Formula	Space group	Theory	Volume per atom [Å³ per atom]	experiment
Hf2ZnSnSb2	P-4m2	DFT (r2SCAN)	22.2	-
CoMg$_{4}$O$_{48}$P$_{16}$V$_{3}$	P-1	r2SCAN+U	12.0	-
Ni20Ga3B6	Fm-3m	DFT (r2SCAN)	9.7	-
Bi$_{3}$Ga$_{5}$O$_{12}$	R3c	r2SCAN+rVV10	11.4	-
Mo$_{3}$NaSe$_{3}$	P6$_{3}$/m	r2SCAN+rVV10	20.7	-
BPd$_{4}$	Pm-3m	DFT (r2SCAN)	14.0	-
AlHg$_{4}$Rb$_{8}$Si$_{2}$Te$_{16}$V	P-42m	r2SCAN+rVV10	34.5	-
Ca8PtGe15O40	Pm	r2SCANh	10.8	-
HfO$_{20}$Ti$_{3}$Tl$_{8}$	Pm	hybrid DFT (HSE06)	12.9	-
CoTe$_{3}$	Im-3	r2SCAN+rVV10	26.1	-
CsNbO$_{6}$Te	Imma	hybrid DFT (HSE06)	15.2	-
Co$_{5}$Pt$_{4}$	Cmcm	DFT (r2SCAN)	13.1	-
Cu$_{2}$Y	P6/mmm	DFT (r2SCAN)	18.2	Cu2Y (Imma): volume = 18.07 Å³/atom (diffraction)
La$_{4}$O$_{36}$Ta$_{11}$V	P1	DFT (r2SCAN)	12.1	-
CdHg$_{3}$Se$_{8}$Zn$_{4}$	P-4	r2SCAN+rVV10	25.4	-
AgAs$_{2}$Li$_{5}$	I-42d	r2SCAN+rVV10	14.6	-